Calculated properties

Cu2GeS2Se [#44], (001) in-plane biaxial strain of +1% by DFT-PBEsol → volume 19.1 Å³ per atom
CrMoTa4Ti4 [#2], (001) in-plane biaxial strain of -1.2% by DFT-r2SCAN → volume 16.4 Å³ per atom
LaNiGa3 [I4mm] by AM05 → volume 18.3 Å³ per atom
Co3Si [#194], (10-10) in-plane biaxial strain of +3% by TM → volume 10.5 Å³ per atom
aluminium oxide [#160], (0001) in-plane biaxial strain of +3% by DFT-PBEsol → volume 9.6 Å³ per atom; vs measured: unstrained Al2O3 (R-3c): volume 8.47 Å³/atom (diffraction)
Hf3TaN [Pm-3m] by DFT-HSE06 → volume 17.6 Å³ per atom
NiPtCl6 [R-3] by DFT-HSE06 → volume 21.0 Å³ per atom
BaCN2 [R-3m], -0.5% biaxial strain in the (0001) plane by DFT-PBEsol → volume 19.9 Å³ per atom
RuW [#131] by DFT-HSE06 → volume 14.9 Å³ per atom
As2BiGa4P [#82] by DFT-PBEsol → volume 23.9 Å³ per atom
GeInLaSi [#156] by r2SCAN+SOC → volume 24.4 Å³ per atom
MgO6Zn5 [#164], external pressure of 12 GPa by DFT-r2SCAN → volume 9.1 Å³ per atom